CuNbO3 (space group No. 12), [100] axis strained by +4.5%, remaining dimensions unchanged | DD-r2SCANH | calculated electronic band gap 2.52 eV [experimental value: unstrained CuNbO3 (C2/m): band gap 1.89 eV (powder, diffuse reflectance)]
HfPtSi (space group No. 189), same cell size and shape as TiPtSi | PBEsol | calculated electronic band gap 0.00 eV
VW3Se8 (space group No. 25), under biaxial strain of -1.5% in the (010) plane | HSE06+D3(BJ) | calculated electronic band gap 0.00 eV
Sr4RhAg3 (space group No. 166) | LAK | calculated electronic band gap 0.00 eV
LuScH2Br4 (space group No. 174) | r2SCAN+D3(BJ) | calculated electronic band gap 3.15 eV
NbFeAs (space group No. 189) | HISS (remark: not the ground state) | calculated electronic band gap 0.00 eV
La5P4S (space group No. 71) | HSE06 | calculated electronic band gap 0.00 eV
Ti2Se (space group No. 194), same cell size and shape as Hf2Se | optB88-vdW | calculated electronic band gap 0.00 eV
orthorhombic iron disilicide | TASK | calculated electronic band gap 1.15 eV [experimental value: band gap 0.87 eV (β, pseudo-direct, approximate)]
Ag3NbS3Te (space group No. 160), same cell size and shape as Ag3VS3Te | PBEsol | calculated electronic band gap 1.39 eV
La6InPb2 (space group No. 189) | LDA | calculated electronic band gap 0.00 eV
PbZnTe2 (space group No. 123) | N12-SX | calculated electronic band gap 0.00 eV
BaCaScTiO6 (space group F-43m) | revTPSS | calculated electronic band gap 0.00 eV
Sc2Cu2Al2InSn (space group No. 65), under biaxial strain of +1.5% in the (100) plane | r2SCAN | calculated electronic band gap 0.00 eV
In2AlSe4 (space group No. 82), under biaxial strain of +0.75% in the (001) plane | r2SCAN | calculated electronic band gap 0.00 eV
Ga4TeS3 (space group Pm), +1.12% shear strain between [100] and [010] | HSE06+D3 | calculated electronic band gap 2.02 eV
C18H16Cl2N4Pd (space group No. 2) | r2SCAN+D3(BJ) | calculated electronic band gap 2.74 eV
Re4Fe2PtPd3 (space group No. 99), same cell size and shape as Re4Fe2PtNi3 | HSE06 | calculated electronic band gap 0.00 eV
C16H4Cl4N4 (space group No. 2), +1% biaxial strain parallel to (010), zero out-of-plane strain | HSE06+D3(BJ) | calculated electronic band gap 2.29 eV
TlSe-type In0.5Ga0.5Se, under biaxial strain of +3.6% in the (001) plane | HSE06 | calculated electronic band gap 0.34 eV
Ga2Al4Sb5As (space group Cm) | HSE06@PBE | calculated electronic band gap 1.07 eV
Sr3Sc2O5Te (space group No. 123) | r2SCAN0 | calculated electronic band gap 4.14 eV
RbKC2O2 (space group No. 63), [010] axis strained by +3%, remaining dimensions unchanged | TASK | calculated electronic band gap 4.88 eV
Cs2LiNF6 (space group No. 225) | QSGW | calculated electronic band gap 6.19 eV
PtSCl2 (space group No. 2) | HSE06 | calculated electronic band gap 2.84 eV
Ga3AlP2As2 (space group No. 42), under biaxial strain of +0.5% in the (100) plane | HSE06 | calculated electronic band gap 1.90 eV
Ti3NbFe2 (space group P4/mmm) | HSE06 | calculated electronic band gap 0.00 eV
Zr3N (space group No. 182), same cell size and shape as Zr3O | r2SCAN+rVV10 | calculated electronic band gap 0.00 eV
Mg2Cd3S3Se2 (space group No. 44), [001] axis strained by +1%, remaining dimensions unchanged | HSE06 | calculated electronic band gap 2.32 eV
MnCo (space group No. 65) | rev-vdW-DF2 (remark: not the ground state) | calculated electronic band gap 0.00 eV
PdCo2PtGe2 (space group No. 156) | PBEsol+SOC | calculated electronic band gap 0.00 eV
HfTiGe2O8 (space group No. 82), +1.6% biaxial strain parallel to (001), zero out-of-plane strain | HSE06 | calculated electronic band gap 4.08 eV